DFT results

[HSEsol] lanthanum oxytelluride [I4/mmm]: volume = 21.6 Å³ per atom [measured: volume = 22.26 Å³/atom (diffraction)]
[PBE0] Fe2VSn [Fm-3m]: lattice constant a = 6.101 Å [measured: a = 5.959 Å (diffraction)]
[B3LYP] Rb5Li6B11O22 [C2]: volume = 12.8 Å³ per atom [measured: volume = 12.34 Å³/atom (153 K, diffraction)]
[r²SCAN+rVV10] β-pyrochlore CsOs2O6: lattice constant a = 10.122 Å [measured: a = 10.148 Å (beta-pyrochlore, cubic, 300 K, powder XRD)]
[HISS] Bi2Fe4O9 [Pbam], based on the r²SCAN + U crystal structure: computed least direct gap = 4.57 eV [measured: Bi2Fe4O9 (Pbam): smallest direct gap = 2.8 eV (film, optical)]
[revPBE] CdCl2-type CoCl2 [R-3m] (remark: it relaxed far from the starting structure): static permittivity = 5.6
[SCAN] α-selenium dioxide: energy of formation = -0.76 eV per atom [measured: formation enthalpy = -225.1 kJ/mol (298 K)]
[vdW-DF-cx] CrB-type yttrium monosilicide [Cmcm]: volume = 21.2 Å³ per atom